DFT-PBE run on silver copper sulfide (AgCuS) (space group No. 63), -2.4% biaxial strain in the (010) plane finished: lattice constant a = 3.878 Å, lattice constant b = 6.975 Å, lattice constant c = 8.265 Å, density = 6.045 g/cm³, mean distance to the nearest neighbour = 2.331 Å, shortest distance from Ag to its first shell of neighbours = 2.441 Å [observed: AgCuS (Cmcm): a = 4.06, b = 6.66, c = 7.99 Å (diffraction, on the paper's own axes); unstrained AgCuS (stromeyerite, Cmcm): density = 6.26 g/cm³ (calculated from X-ray cell)]
DFT-PBE run on AlBN₂ (space group No. 156) finished: lattice constant a = 2.870 Å, lattice constant c = 4.682 Å, density = 3.271 g/cm³, mean distance to the nearest neighbour = 1.649 Å, shortest distance from B to its first shell of neighbours = 1.523 Å, longest distance from B to its first shell of neighbours = 1.523 Å
DFT-PBEsol run on C₂SiTi (space group No. 156), +0.5% uniaxial strain along [0001] finished: lattice constant a = 3.236 Å, lattice constant c = 5.082 Å, density = 3.601 g/cm³, mean distance to the nearest neighbour = 1.915 Å, shortest distance from C to its first shell of neighbours = 1.882 Å, longest distance from C to its first shell of neighbours = 2.110 Å
PBE+U run on CdCrO₄V (space group No. 63) finished: lattice constant a = 6.008 Å, lattice constant b = 9.093 Å, lattice constant c = 6.941 Å
DFT-PBE run on N₆Nb₂V₃Zr (space group No. 156) finished: lattice constant a = 2.923 Å, lattice constant c = 16.08 Å, density = 7.171 g/cm³, mean distance to the nearest neighbour = 2.136 Å, shortest distance from N to its first shell of neighbours = 2.076 Å, longest distance from N to its first shell of neighbours = 2.490 Å
DFT-r2SCAN run on Pt₃Ru₅ (space group No. 187) finished: lattice constant a = 2.726 Å, lattice constant c = 17.73 Å, density = 15.87 g/cm³, mean distance to the nearest neighbour = 2.652 Å, shortest distance from Pt to its first shell of neighbours = 2.726 Å, longest distance from Pt to its first shell of neighbours = 2.878 Å
PBE+U run on Gd2FeRh5B2 (space group P4/mbm) finished: lattice constant a = 9.540 Å, lattice constant c = 3.204 Å
DFT (LDA) run on hexagonal tungsten(VI) oxide (space group No. 191) finished: lattice constant a = 7.376 Å, lattice constant c = 3.791 Å, density = 6.466 g/cm³, mean distance to the nearest neighbour = 1.897 Å, shortest distance from W to another atom = 1.896 Å [observed: a = 7.298, c = 3.899 Å (powder, diffraction); WO3 (γ, monoclinic, distorted ReO3 type, P21/c): density = 7.21 g/cm³ (295 K)]
DFT-PBEsol run on B₄Fe₃Ni (space group No. 44), -2% uniaxial strain along [001] finished: lattice constant a = 2.931 Å, lattice constant b = 2.929 Å, lattice constant c = 14.37 Å, density = 7.255 g/cm³, mean distance to the nearest neighbour = 1.926 Å, shortest distance from Ni to its first shell of neighbours = 2.053 Å
PBE+U run on Tl4MnO4 (space group P-1) finished: lattice constant a = 6.697 Å, lattice constant b = 6.816 Å, lattice constant c = 9.535 Å
DFT-r2SCAN run on triniobium tin (Nb₃Sn) (space group No. 221) finished: lattice constant a = 4.212 Å, density = 8.833 g/cm³, mean distance to the nearest neighbour = 2.978 Å, shortest distance from Nb to its first shell of neighbours = 2.978 Å, longest distance from Nb to its first shell of neighbours = 2.978 Å [observed: Nb3Sn (Cr3Si type, Pm-3n): density = 8.92 g/cm³ (from X-ray cell, X-ray density)]
DFT-PBE run on MoCr2Si6 (space group C222), -2.4% biaxial strain in the (001) plane finished: lattice constant a = 4.397 Å, lattice constant b = 7.569 Å, lattice constant c = 6.529 Å, density = 5.632 g/cm³, mean distance to the nearest neighbour = 2.482 Å, shortest distance from Si to its first shell of neighbours = 2.460 Å
DFT-PBEsol run on CoRhRu₂ (space group No. 25) finished: lattice constant a = 2.665 Å, lattice constant b = 4.164 Å, lattice constant c = 4.569 Å, density = 11.92 g/cm³, mean distance to the nearest neighbour = 2.570 Å, shortest distance from Co to its first shell of neighbours = 2.554 Å
DFT-PBE run on CdMgS₂ (space group No. 156), -0.5% uniaxial strain along [1-100] finished: lattice constant a = 4.109 Å, lattice constant c = 6.681 Å, density = 3.401 g/cm³, mean distance to the nearest neighbour = 2.492 Å, shortest distance from Cd to its first shell of neighbours = 2.547 Å, longest distance from Cd to its first shell of neighbours = 2.568 Å
DFT-PBE run on BCFe₂Ru (space group No. 58) finished: lattice constant a = 7.227 Å, lattice constant b = 9.125 Å, lattice constant c = 2.804 Å
DFT-PBEsol run on aluminum nitride (AlN), -1.2% uniaxial strain along [0001] finished: lattice constant a = 3.122 Å, lattice constant c = 4.924 Å, density = 3.276 g/cm³, mean distance to the nearest neighbour = 1.889 Å, shortest distance from Al to its first shell of neighbours = 1.889 Å, longest distance from Al to its first shell of neighbours = 1.896 Å [observed: unstrained AlN (point group 6mm, P63mc): density = 3.26 g/cm³; unstrained AlN (wurtzite, P63mc): a = 3.112 Å]
DFT-PBEsol run on GaInAsSb (space group C2/m) finished: lattice constant a = 5.940 Å, lattice constant b = 5.637 Å, lattice constant c = 6.097 Å, density = 7.048 g/cm³, mean distance to the nearest neighbour = 2.818 Å, β of the conventional cell = 118.4 °
DFT-PBEsol run on AuGaScY (space group No. 215) finished: lattice constant a = 6.896 Å, density = 8.114 g/cm³, mean distance to the nearest neighbour = 2.951 Å, shortest distance from Au to its first shell of neighbours = 2.934 Å, longest distance from Au to its first shell of neighbours = 3.028 Å
DFT-PBE run on Sc5Ni4Si6 (space group Immm) finished: lattice constant a = 3.908 Å, lattice constant b = 9.058 Å, lattice constant c = 13.05 Å
r2SCAN+D3(BJ) run on HfNbSe₄ (space group No. 10), at 1 GPa finished: lattice constant a = 6.093 Å, lattice constant b = 3.584 Å, lattice constant c = 6.236 Å, density = 7.162 g/cm³, mean distance to the nearest neighbour = 2.611 Å, shortest distance from Se to its first shell of neighbours = 2.604 Å
DFT-PBEsol run on ZnCdAl4O8 (space group F-43m) finished: lattice constant a = 8.256 Å, density = 4.884 g/cm³, mean distance to the nearest neighbour = 1.940 Å
DFT-r2SCAN run on Cd₃Se₄Zn (space group No. 4), +0.5% uniaxial strain along [001] finished: lattice constant a = 7.359 Å, lattice constant b = 6.924 Å, lattice constant c = 8.561 Å, density = 5.470 g/cm³, mean distance to the nearest neighbour = 2.555 Å, shortest distance from Se to its first shell of neighbours = 2.457 Å
DFT-PBEsol run on spinel ZFO, no spin finished: lattice constant a = 8.078 Å, density = 6.074 g/cm³, mean distance to the nearest neighbour = 1.920 Å [observed: ZnFe2O4 (franklinite, Fd-3m): density = 5.21 g/cm³; ZnFe2O4 (spinel, Fd-3m): a = 8.416 Å]
DFT-PBEsol run on Al₄Cu₃Ni (space group No. 123), -0.75% biaxial strain in the (110) plane finished: lattice constant a = 2.933 Å, lattice constant c = 11.58 Å, density = 5.957 g/cm³, mean distance to the nearest neighbour = 2.505 Å, shortest distance from Al to its first shell of neighbours = 2.471 Å, longest distance from Al to its first shell of neighbours = 2.953 Å